{"compound": "Ti3Ru", "space_group": "Fm-3m", "method": "PET-OMat-S (machine-learned potential)", "remark": "without LO-TO splitting", "ω_max(Γ) [1/cm]": 236}
{"compound": "Ga₄AlP₃As₂", "space_group": "No. 44", "method": "DFT-PBEsol", "remark": "without LO-TO splitting", "ω_max(Γ) [1/cm]": 430}
{"compound": "Fe₂PdB₂", "space_group": "No. 127", "method": "DFT-PBEsol", "remark": "without LO-TO splitting", "ω_max(Γ) [1/cm]": 681}
{"compound": "CaCoNiSi₂", "space_group": "No. 119", "method": "PET-OMat-S (machine-learned potential)", "remark": "without LO-TO splitting", "ω_max(Γ) [1/cm]": 360}
{"compound": "ZrGa₆", "space_group": "No. 225", "method": "DFT-PBEsol", "remark": "without LO-TO splitting", "ω_max(Γ) [1/cm]": 253}
{"compound": "SrAgAs", "space_group": "No. 71", "method": "hybrid DFT (HSE06)", "remark": "without LO-TO splitting", "ω_max(Γ) [1/cm]": 203}
{"compound": "Sc₂V₃Cu", "space_group": "No. 166", "method": "PET-OMat-S (machine-learned potential)", "remark": "without LO-TO splitting", "ω_max(Γ) [1/cm]": 247}
{"compound": "Hf₂Br₅Cl", "space_group": "No. 38", "method": "rVV10", "remark": "without LO-TO splitting", "ω_max(Γ) [1/cm]": 277}
{"compound": "V₂Al₅Fe", "space_group": "No. 115", "method": "MACE-MPA-0 (machine-learned potential)", "remark": "not the ground state; without LO-TO splitting", "ω_max(Γ) [1/cm]": 351}
{"compound": "Bi₂Sb₄SeTe₈", "space_group": "No. 156", "method": "PET-OMat-S+D3(BJ) (machine-learned potential)", "remark": "without LO-TO splitting", "ω_max(Γ) [1/cm]": 169}
{"compound": "CSe₂", "space_group": "No. 136", "system": "at 3 GPa", "method": "rVV10", "remark": "without LO-TO splitting", "ω_max(Γ) [1/cm]": 1232}
{"compound": "MgNi₅", "space_group": "No. 65", "method": "SevenNet-0 (machine-learned potential)", "remark": "without LO-TO splitting", "ω_max(Γ) [1/cm]": 310}
{"compound": "Sr₂Ir₂Al₇Cd", "space_group": "No. 10", "method": "PET-MAD-S 1.6 (machine-learned potential)", "remark": "without LO-TO splitting", "ω_max(Γ) [1/cm]": 462}
{"compound": "CaCo2Sn7", "space_group": "I4/mmm", "method": "MACE-MPA-0 (machine-learned potential)", "remark": "without LO-TO splitting", "ω_max(Γ) [1/cm]": 186}
{"compound": "SrLaGaO₄", "space_group": "No. 107", "system": "on the lattice of SrLaAlO4", "measured": "unstrained SrLaGaO4 (alloy, I4/mmm): highest zone-centre phonon 663.2 cm⁻¹ (300 K, infrared reflectance fit)", "method": "DFT (r2SCAN)", "remark": "without LO-TO splitting", "ω_max(Γ) [1/cm]": 733}
{"compound": "Cd₅SSeTe₃", "space_group": "No. 8", "method": "PET-OMat-S (machine-learned potential)", "remark": "without LO-TO splitting", "ω_max(Γ) [1/cm]": 244}